DFT results

1. cubic AuSnSb in P-43m: PBEsol volume 25.3 Å³/atom
2. baddeleyite-type titanium dioxide, ε_[010] = +1%, uniaxial: r2SCAN volume 9.7 Å³/atom; vs expt.: unstrained TiO2 (P21/c): volume = 8.68 Å³/atom (diffraction)
3. rhombohedral ZnSnSe in R3m: r2SCAN (remark: doubtful: it relaxed to a cell whose proportions differ from the given one's by over 8%) mean electron effective mass 0.36 m_e
4. trigonal Co2Si3 in P-3m1: RPA@PBEsol (remark: doubtful: it includes the strain energy of another functional's geometry) formation energy -0.31 eV/atom
5. tetragonal TiGeO4 in I-4, ε_biax = -0.75% in the (001) plane: PBEsol (remark: doubtful) hole mass (harmonic mean over directions) 3.239 m_e
6. trigonal ordered Cd0.375Zn0.625S0.5Se0.5 in P3m1: HSE06 computed band gap 1.79 eV
7. tetragonal RhNiCu3Al5 in P4mm: PBEsol (remark: without LO-TO splitting) highest zone-center phonon frequency 377 cm-1
8. PdPt2Si4 in R-3m: r2SCAN density 9.064 g/cm³, mean distance to the nearest neighbour 2.484 Å, lattice constant a 3.857 Å, lattice constant c 25.98 Å, mean distance from the Pt site to its 8 nearest neighbours 2.509 Å
9. orthorhombic Sc3RhNi2Ge3 in Amm2: AM05 density of states within about 0.2 eV of the Fermi level 0.504 states/eV per atom
10. orthorhombic manganese disulfide in Fmm2: r2SCAN+D3(BJ) computed band gap 0.00 eV; vs expt.: MnS2 (Pa-3): band gap = 2.0 eV (approximate value quoted from Zhou et al.)
11. tetragonal Nb2Mo5 in I4/mmm, ε_[110] = -1.6%, uniaxial: PBEsol volume 15.8 Å³/atom
12. Ag2ZnAlTe4 in C2: r2SCAN lattice constant a 8.927 Å, lattice constant b 12.15 Å, lattice constant c 6.313 Å, density 5.613 g/cm³, mean distance to the nearest neighbour 2.668 Å
13. trigonal In4GaAlN6 in P3: HSE06@PBE computed band gap 1.42 eV
14. cubic gadolinium orthogallate in Pm-3m: PBEsol density 8.272 g/cm³, mean distance to the nearest neighbour 2.061 Å, lattice constant a 3.807 Å, mean distance from the Gd site to its 12 nearest neighbours 2.692 Å
15. hexagonal Zr4C2AsSe in P-6m2, same cell size and shape as Ti4C2AsSe: r2SCAN density of states within about 0.2 eV of the Fermi level 0.321 states/eV per atom
16. L10 CoPt in P4/mmm, spins parallel: PBEsol+SOC density of states within about 0.4 eV of the Fermi level 1.226 states/eV per atom, largest spin moment on one atom 1.784 μB, largest orbital moment on one atom, in size 0.078 μB; vs expt.: CoPt (P4/mmm): ordered moment = 1.7 μB (for Co, on a powder)
17. triclinic C8H7ClO2Ru in P-1, ε_biax = +1% in the (001) plane: r2SCAN+D3(BJ) lattice constant a 6.804 Å, lattice constant b 7.642 Å, lattice constant c 9.372 Å, density 2.029 g/cm³, mean distance to the nearest neighbour 1.225 Å, shortest distance from Ru to its first shell of neighbours 1.861 Å
18. CaSnTeO6 in P312, +3% uniaxial strain along [1-100]: SG4 computed band gap 2.53 eV
19. orthorhombic ordered In0.2Ga0.8P0.8Sb0.2 in Imm2: PBEsol volume 22.5 Å³/atom
20. monoclinic HfZr2Pd4As4 in Pm: PET-MAD-S 1.6 (machine-learned potential) bulk modulus 124 GPa
21. orthorhombic BeHgMgS3 in Imm2: MACE-MPA-0 (machine-learned potential) shear modulus (Hill average) 22.43 GPa, Young's modulus (Hill average) 59.83 GPa, Poisson's ratio (Hill average) 0.334, longitudinal speed of sound in a polycrystal 4.558 km/s, transverse speed of sound in a polycrystal 2.276 km/s, elastic Debye temperature 275.1 K
22. tetragonal manganese bromide in P4/nbm: r2SCAN net magnetic moment 0.00 μB/atom
23. trigonal ordered In0.5Al0.5P0.5Sb0.5 in P3m1: SevenNet-0 (machine-learned potential) shear modulus (Hill average) 18.14 GPa, Young's modulus (Hill average) 48.56 GPa, elastic constant C11 77.78 GPa, elastic constant C12 39.65 GPa, elastic constant C13 33.16 GPa, elastic constant C33 83.39 GPa
24. monoclinic Hf2Se3 in C2/m: SevenNet-0 (machine-learned potential) (remark: without LO-TO splitting) highest zone-center phonon frequency 210 cm-1
25. trigonal Cs6OSe2 in P-3m1, at p = 1.5 GPa: HSE06 computed smallest direct gap 3.167 eV, hole mass (harmonic mean over directions) 1.105 m_e
26. Rh7Zn in Fm-3m: LDA (remark: doubtful) density of states within about 0.2 eV of the Fermi level 1.206 states/eV per atom
27. LiAgAlInS4 in I-4: PBEsol mean electron effective mass 0.26 m_e
28. tetragonal FePt3Cu2 in P4/mmm: HSE06 net magnetic moment 0.72 μB/atom
29. Ca2Ga2O5 in Ima2: r2SCAN longest distance from Ga to its first shell of neighbours 2.104 Å
30. monoclinic AgCuS6 in C2/m: r2SCAN+rVV10 computed band gap 0.00 eV
31. monoclinic TiCr2S6 in C2/m: HSE06 computed band gap 0.00 eV
32. PbSnS2 in Amm2, +1% biaxial strain in the (001) plane: rVV10 computed band gap 0.74 eV; vs expt.: unstrained PbSnS2 (Pnma): optical gap = 1.05 eV